DFT results

Ta5NbPt2 (space group P-4m2)
functional: r2SCAN
volume per atom: 17 Å^3/atom

Ti5Mn4Pd (space group P4/mmm)
functional: r2SCAN
volume per atom: 14 Å^3/atom

Ba2AlSbSe5 (space group Cmc2_1)
functional: r²SCAN+rVV10
volume per atom: 29 Å^3/atom

Ca2Au5Zn12 (space group R-3m)
functional: r2SCAN
volume per atom: 17 Å^3/atom

LaCe2GeN5 (space group I4/mcm)
functional: r2SCAN
volume per atom: 14 Å^3/atom

CaY4Rh5 (space group P4/mmm)
functional: r2SCAN
volume per atom: 20 Å^3/atom

BaPdGaSn (space group R3m)
functional: r2SCAN
volume per atom: 27 Å^3/atom

Ba3Fe2Ga2Al2O12 (space group P2_1)
functional: r²SCAN+U
volume per atom: 16 Å^3/atom

Er(SeO3)F (space group P21/c)
functional: r2SCAN
volume per atom: 13 Å^3/atom

Hf8Ni21 (space group P-1)
functional: r2SCAN
volume per atom: 13 Å^3/atom

HfTiFe2 (space group Cmcm)
functional: r2SCAN
volume per atom: 14 Å^3/atom

Sr2Pd12P7 (space group P-3)
functional: r2SCAN
volume per atom: 16 Å^3/atom

WCrAl2 (space group F-43m)
functional: r2SCAN
volume per atom: 14 Å^3/atom

CoPt2 (space group I41/amd)
functional: r2SCAN
volume per atom: 14 Å^3/atom

Mg2In5Ga (space group Cmcm)
functional: r2SCAN
volume per atom: 24 Å^3/atom

NaIn2AlF6 (space group Fm-3m)
functional: r2SCAN
volume per atom: 14 Å^3/atom

Ca3SnSe4 (space group P4/mmm)
functional: r²SCAN+rVV10
volume per atom: 26 Å^3/atom

PtSe2 (platinum(IV) selenide) (space group Cmcm)
functional: r2SCAN
volume per atom: 20 Å^3/atom
experimental value: PtSe2 (P-3m1): volume 20.18 Å³/atom (diffraction)

C14H20CoN8O8 (space group P-1)
functional: r²SCAN+rVV10
volume per atom: 9 Å^3/atom

SrAuIn (space group Pnma)
functional: r2SCAN
volume per atom: 26 Å^3/atom

Pd2Pt8Sb (space group C2/m)
functional: r2SCAN
volume per atom: 16 Å^3/atom

YPt3P (space group I4mm)
functional: r2SCAN
volume per atom: 17 Å^3/atom

Rb3CaNp2S6 (space group C2/m)
functional: r²SCAN+rVV10
volume per atom: 28 Å^3/atom

Zr3NbC2N2 (space group R-3m)
functional: r2SCAN
volume per atom: 12 Å^3/atom